Computed values

compound & symmetry & system & measured & method & remark & highest-frequency Γ mode without LO–TO splitting [cm-1] \\
\hline
C14H10In2Cl4O4 & P-1, No. 2 & - & - & r2SCAN+D3(BJ) & without LO-TO splitting & 3204 \\
rutile nickel(II) fluoride & - & - & - & r2SCAN & without LO-TO splitting & 533 \\
WTiSn2S8 & C2/m & - & - & PET-OMAD-S (machine-learned potential) & without LO-TO splitting & 362 \\
HfO6Sr2Zr & C2/m, No. 12 & - & - & SevenNet-0 (machine-learned potential) & without LO-TO splitting & 774 \\
AgMg4NiPd2 & R-3m, No. 166 & - & - & PET-OMat-S (machine-learned potential) & without LO-TO splitting & 282 \\
Ta3NiGe2Si2 & Pmm2 & - & - & MACE-MPA-0 (machine-learned potential) & doubtful: it relaxed to a cell whose proportions differ from the given one's by over 8%; without LO-TO splitting & 288 \\
rubidium germanium chloride & Pmn21, No. 31 & - & - & PBEsol & without LO-TO splitting & 290 \\
molybdenum phosphide & P63/mmc, No. 194 & +2% biaxial strain parallel to (0001), zero out-of-plane strain & unstrained MoP (P-6m2): highest zone-centre phonon = 409 cm⁻¹ (single crystal, Raman at room temperature) & r2SCAN & without LO-TO splitting & 434 \\